First-principles data

According to DFT-PBEsol, HgIn4P4S(11-20) in R3m (t_film = 6.2 Å) has a CBM depth below vacuum of 4.58 eV.

When Mn (I-43m) is measured, the volume is 12.20 Å³/atom (diffraction). At the DFT-PBEsol level, manganese metal in P6/mmm shows a volume of 10.4 Å³/atom.

At the DFT-HSE06 level, a Bi substitutional on Mg (Bi_Mg) in Mg2CuAlSe4 in I-42m (1/8 substitution) shows a calculated width of the largest electronic gap close to E_F of 1.568 eV, a calculated energy separation between the highest filled and lowest empty states of 0.368 eV, a net magnetic moment of the simulation cell (spin only) of 1 μB and a max. atomic spin moment m_s of 0.307 μB.

According to PET-OMat-S (machine-learned potential), SrMgPd2Ga in I-4m2 has a frequency of the lowest Γ-point optical mode (negative values denote imaginary frequencies) of 89.74 cm⁻¹.

According to PET-OMat-S (machine-learned potential), Sc2Rh4ZnSn in R-3m has a formation energy of -0.84 eV per atom.

According to HISS, HgZnS2(010) in Cm (t_film = 3.9 Å) has a calculated VBM–CBM gap of 3.18 eV.

According to r2SCAN+SOC, Zr4CuC2N in R-3m has a density of electronic states g(E) within roughly 0.4 eV on either side of the Fermi level of 0.462 states/eV per atom.

At the DFT-PBEsol level, ilmenite zinc metastannate(10-11) (t_film = 4.4 Å) shows an ionization potential (IP) of 6.78 eV.

According to MS-PBEl, YTiNbIr2 in I-4m2 has a density of electronic states g(E) within roughly 0.2 eV on either side of the Fermi level of 0.667 states/eV per atom.

At the DFT-HSE06 level, AlIn3O4 in Amm2 shows a conduction-band effective mass of 0.23 m0.

At the DFT-PBEsol level, Rh2InSn(100) in I4/mmm (t_film = 8.7 Å) shows a vacuum work function of 4.66 eV.

According to MS1, CrP2 in C2/m has a density of electronic states g(E) within roughly 0.2 eV on either side of the Fermi level of 0.179 states/eV per atom.

According to mBEEF, neutral Pd on the Pt site (Pd_Pt) in PtPd4Cu3 in Pmma (supercell of 32 atoms) has a density of electronic states g(E) within roughly 0.4 eV on either side of the Fermi level of 0.854 states/eV per atom.

At the DFT-HSE06 level, the (110) surface of Pd5Ge in C2/m (4.4 Å film) shows a density of electronic states g(E) within roughly 0.2 eV on either side of the Fermi level of 0.412 states/eV per atom.

At the r2SCAN+rVV10 level, a neutral Mn-on-I antisite in Mn2GeI6 in P-31m (27-atom cell, from the pure elements) (remark: not the ground state) shows an E_form of 3.08 eV.

According to HSE06+D3(BJ), Bi3SbSe3Te3 in Cm has a calculated width of the largest electronic gap close to E_F of 0.693 eV and a calculated energy separation between the highest filled and lowest empty states of 0.693 eV.

At the DFT-r2SCAN level, magnesium indium selenide(101) in I-42m (t_film = 20.7 Å) shows a surface formation energy of 0.49 J m-2.

According to rVV10, Zr2S3Se in C2/m has a frequency of the lowest Γ-point optical mode (negative values denote imaginary frequencies) of 49.12 cm⁻¹.

According to PBEsol+DMFT, RuCu4Ni4 in I4/mmm has a largest long-lived d-shell local moment in the paramagnetic state of 0.666 μB, a largest instantaneous d-shell moment m_inst of 1.588 μB and a m*/m_band of 1.864.

At the PBEsol+DMFT level, Fe8Co2Si in C2/m shows a calculated VBM–CBM gap of 0.00 eV.

At the SOGGA level, La2NiSn4 in Amm2 shows a calculated VBM–CBM gap of 0.00 eV.

At the DFT-r2SCAN level, In3Ga2Sb5(100) in I-4m2 (t_film = 4.5 Å) shows an ionization potential (IP) of 4.95 eV.

According to HISS, BaMnP2Se8(10-10) in P-3 (t_film = 15.8 Å) has a calculated VBM–CBM gap of 0.38 eV.

According to DFT-r2SCAN, Ir4NiPd4 in Imm2 has a mass per unit volume of 16.42 g/cc, a nearest-neighbor distance averaged over all atoms of 2.650 Å, an a of 3.829 Å, a lattice constant b of 8.101 Å, a cell length c of 8.171 Å and a mean nearest-neighbour (NN) distance of nickel for a coordination number of 12 of 2.692 Å.